Computed values

## AlBN2 (R3m)
GGA-PBE results
cell parameter a: 2.866 Å
c lattice constant: 14.06 Å
crystal density: 3.276 g/cm^3
avg. NN distance rNN: 1.650 Å
shortest Al–X distance (X in the first shell): 1.814 Å
maximum distance from Al to its first-shell neighbors: 1.888 Å

## β-platinic oxide (Pnnm), under biaxial strain of -2.4% in the (001) plane
GGA-PBE results
cell parameter a: 4.437 Å
lattice parameter b: 4.485 Å
c lattice constant: 3.232 Å
crystal density: 11.72 g/cm^3
avg. NN distance rNN: 2.000 Å
shortest Pt–X distance (X in the first shell): 2.000 Å
observed: PtO2 (Pnnm): a = 4.484, b = 4.539, c = 3.136 Å (experimental value quoted from Range et al. 1987, on the paper's own axes); unstrained PtO2 (phase not stated): density 10200 kg/m³ (298 K)

## SrNi3Si4O12 (C2)
PBE+U results
cell parameter a: 9.882 Å
lattice parameter b: 9.111 Å
c lattice constant: 5.291 Å
interaxial angle β in the conventional cell: 107.0 degrees

## Fe3Ni3Se8 (C2/m), under biaxial strain of -4.5% in the (001) plane
DFT-LDA results
cell parameter a: 11.01 Å
lattice parameter b: 3.359 Å
c lattice constant: 12.09 Å
crystal density: 8.033 g/cm^3
avg. NN distance rNN: 2.287 Å
shortest Se–X distance (X in the first shell): 2.264 Å

## NbW3S8, sheet, uniaxial strain εxx = +2.4%, x ∥ shortest lattice vector
GGA-PBEsol results
cell parameter a: 3.271 Å
lattice parameter b: 11.01 Å
avg. NN distance rNN: 2.399 Å
thickness excluding van der Waals radii: 3.110 Å
shortest Nb–X distance (X in the first shell): 2.443 Å
maximum distance from Nb to its first-shell neighbors: 2.461 Å

## orthorhombic potassium metaniobate, under biaxial strain of -0.75% in the (100) plane
GGA-PBEsol results
cell parameter a: 3.977 Å
lattice parameter b: 5.636 Å
c lattice constant: 5.654 Å
crystal density: 4.718 g/cm^3
avg. NN distance rNN: 2.083 Å
shortest O–X distance (X in the first shell): 1.894 Å
observed: KNbO3 (Amm2): a = 3.971, b = 5.697, c = 5.72 Å (diffraction, on the paper's own axes); unstrained KNbO3 (distorted perovskite, Amm2): density 4.62 g/cm³

## GaSb (gallium(III) antimonide) (P4/mmm), pressurized to 6 GPa
GGA-PBEsol results
cell parameter a: 3.172 Å
c lattice constant: 4.187 Å
crystal density: 7.548 g/cm^3
avg. NN distance rNN: 3.068 Å
shortest Ga–X distance (X in the first shell): 3.068 Å
maximum distance from Ga to its first-shell neighbors: 3.172 Å
observed: GaSb (cubic, F-43m) at ambient pressure: density 5.61 g/cm³

## Pd2Ni2GeSi3 (Pm), under biaxial strain of -0.75% in the (001) plane
GGA-PBEsol results
cell parameter a: 5.368 Å
lattice parameter b: 3.381 Å
c lattice constant: 5.939 Å
crystal density: 7.505 g/cm^3
avg. NN distance rNN: 2.342 Å
shortest Ge–X distance (X in the first shell): 2.327 Å

## BiScO3 (bismuth scandium oxide) (R3c), pressurized to 2.5 GPa
GGA-PBE results
cell parameter a: 5.749 Å
c lattice constant: 14.42 Å
crystal density: 7.289 g/cm^3
avg. NN distance rNN: 2.118 Å
average nearest-neighbor distance at the 6-coordinate Sc site: 2.130 Å

## TiSnSe4, sheet
GGA-PBEsol results
cell parameter a: 3.578 Å
lattice parameter b: 6.519 Å
avg. NN distance rNN: 2.582 Å
thickness excluding van der Waals radii: 3.151 Å
shortest Sn–X distance (X in the first shell): 2.688 Å
maximum distance from Sn to its first-shell neighbors: 2.733 Å

## Nb2O2F3 (C2/c), under biaxial strain of +1% in the (001) plane
GGA-PBEsol results
cell parameter a: 13.06 Å
lattice parameter b: 5.212 Å
c lattice constant: 5.657 Å
crystal density: 5.048 g/cm^3
avg. NN distance rNN: 2.013 Å
shortest F–X distance (X in the first shell): 2.070 Å
observed: Nb2O2F3 (C2/c): b = 5.161 Å (X-ray diffraction, on the paper's own axes)

## GeSi7 (P-4m2)
GGA-PBEsol results
cell parameter a: 3.867 Å
c lattice constant: 10.93 Å
crystal density: 2.734 g/cm^3
avg. NN distance rNN: 2.363 Å

## CdZnS2 (P3m1), under biaxial strain of +3% in the (11-20) plane
GGA-PBEsol results
cell parameter a: 4.000 Å
c lattice constant: 26.92 Å
crystal density: 4.438 g/cm^3
avg. NN distance rNN: 2.409 Å
shortest Zn–X distance (X in the first shell): 2.350 Å
maximum distance from Zn to its first-shell neighbors: 2.433 Å

## Hf3TiS8 (P2/m), under biaxial strain of -0.75% in the (001) plane
PBE+D3(BJ) results
cell parameter a: 6.092 Å
lattice parameter b: 3.522 Å
c lattice constant: 11.43 Å
crystal density: 5.687 g/cm^3
avg. NN distance rNN: 2.487 Å
shortest Hf–X distance (X in the first shell): 2.518 Å

## SnC3Si (R3m)
DFT-LDA results
cell parameter a: 3.190 Å
c lattice constant: 39.17 Å
crystal density: 5.277 g/cm^3
avg. NN distance rNN: 1.848 Å
shortest Si–X distance (X in the first shell): 1.829 Å
maximum distance from Si to its first-shell neighbors: 1.950 Å

## Fe5CoB6 (Amm2), under biaxial strain of +2.4% in the (100) plane
GGA-PBE results
cell parameter a: 8.709 Å
lattice parameter b: 2.955 Å
c lattice constant: 7.612 Å
crystal density: 6.831 g/cm^3
avg. NN distance rNN: 1.967 Å
shortest Fe–X distance (X in the first shell): 2.130 Å

## RbGdW2O8 (C2/c)
PBE+U results
cell parameter a: 11.12 Å
lattice parameter b: 10.85 Å
c lattice constant: 7.505 Å
interaxial angle β in the conventional cell: 130.4 degrees
observed: a = 10.695, b = 10.502, c = 7.606 Å (single crystal, 295 K, single-crystal X-ray diffraction, on the paper's own axes)

## SiO2 (Ima2)
GGA-PBEsol results
remark: doubtful
cell parameter a: 9.872 Å
lattice parameter b: 8.607 Å

## Ga6AlInP8 (Pm), +0.8% [010] uniaxial strain
GGA-PBE results
cell parameter a: 6.791 Å
lattice parameter b: 3.965 Å
c lattice constant: 13.04 Å
crystal density: 3.882 g/cm^3
avg. NN distance rNN: 2.389 Å
shortest In–X distance (X in the first shell): 2.509 Å

## CoNiSi4 (C2/m)
GGA-PBEsol results
cell parameter a: 12.51 Å
lattice parameter b: 3.770 Å
c lattice constant: 6.536 Å
crystal density: 5.035 g/cm^3
avg. NN distance rNN: 2.293 Å
interaxial angle β in the conventional cell: 100.1 degrees

## Pt2Pd2GeSi3 (Pm), -2.4% uniaxial strain along [100]
r²SCAN results
cell parameter a: 5.491 Å
lattice parameter b: 3.618 Å
c lattice constant: 6.101 Å
crystal density: 10.41 g/cm^3
avg. NN distance rNN: 2.425 Å
shortest Pt–X distance (X in the first shell): 2.408 Å

## AgCd2FeTe4 (Cm), under biaxial strain of +3% in the (001) plane
GGA-PBE results
cell parameter a: 15.51 Å
lattice parameter b: 4.652 Å
c lattice constant: 7.615 Å
crystal density: 5.545 g/cm^3
avg. NN distance rNN: 2.723 Å
shortest Te–X distance (X in the first shell): 2.583 Å

## CdZnSnO4 (Imma), -3% uniaxial strain along [100]
GGA-PBEsol results
cell parameter a: 5.986 Å
lattice parameter b: 6.439 Å
c lattice constant: 9.196 Å
crystal density: 6.755 g/cm^3
avg. NN distance rNN: 2.048 Å
shortest Zn–X distance (X in the first shell): 1.976 Å

## Al4P3As (Amm2)
DFT-LDA results
cell parameter a: 3.884 Å
lattice parameter b: 7.768 Å
c lattice constant: 10.98 Å
crystal density: 2.764 g/cm^3
avg. NN distance rNN: 2.367 Å
shortest As–X distance (X in the first shell): 2.410 Å

## CoNiCuAl (F-43m)
GGA-PBEsol results
remark: not the ground state
cell parameter a: 5.640 Å
crystal density: 7.705 g/cm^3
avg. NN distance rNN: 2.442 Å

## Ba2Fe2OS2F2 (I4/mmm), -1.2% [001] uniaxial strain
GGA-PBEsol results
cell parameter a: 4.056 Å
c lattice constant: 18.87 Å
crystal density: 5.397 g/cm^3
avg. NN distance rNN: 2.401 Å
shortest S–X distance (X in the first shell): 2.573 Å
maximum distance from S to its first-shell neighbors: 2.573 Å
observed: unstrained Ba2Fe2OS2F2 (I4/mmm): a = 4.124, c = 19.088 Å

## rhombohedral tungsten(IV) sulfide
PBE+D3(BJ) results
cell parameter a: 3.156 Å
c lattice constant: 18.10 Å
crystal density: 7.910 g/cm^3
avg. NN distance rNN: 2.408 Å
shortest S–X distance (X in the first shell): 2.407 Å
maximum distance from S to its first-shell neighbors: 2.408 Å
observed: a = 3.16, c = 18.45 Å (3R), density 7.73 g/cm³ (3R)

## orthorhombic NiGe (Pnma), -1.6% uniaxial strain along [100]
GGA-PBEsol results
cell parameter a: 5.229 Å
lattice parameter b: 3.473 Å
c lattice constant: 5.742 Å
crystal density: 8.365 g/cm^3
avg. NN distance rNN: 2.317 Å
shortest Ni–X distance (X in the first shell): 2.317 Å
observed: NiGe (Pnma): a = 5.4, b = 3.45, c = 5.85 Å (powder, X-ray diffraction, on the paper's own axes)

## TaNbMo2 (P2/m), +1.2% uniaxial strain along [100]
GGA-PBEsol results
cell parameter a: 2.835 Å
lattice parameter b: 4.440 Å
c lattice constant: 5.279 Å
crystal density: 11.81 g/cm^3
avg. NN distance rNN: 2.735 Å
shortest Ta–X distance (X in the first shell): 2.739 Å

## HfTi4C2N3 (Imm2), -2% biaxial strain in the (001) plane
GGA-PBE results
cell parameter a: 3.026 Å
lattice parameter b: 4.253 Å
c lattice constant: 15.59 Å
crystal density: 7.220 g/cm^3
avg. NN distance rNN: 2.117 Å
shortest Ti–X distance (X in the first shell): 2.096 Å

## Mg2AsI (P3m1)
GGA-PBEsol results
cell parameter a: 4.117 Å
c lattice constant: 7.182 Å
crystal density: 3.944 g/cm^3
avg. NN distance rNN: 2.694 Å
shortest I–X distance (X in the first shell): 2.834 Å
maximum distance from I to its first-shell neighbors: 3.073 Å

## Cu8CrO6 (P63cm)
PBE+U results
cell parameter a: 6.161 Å
c lattice constant: 11.64 Å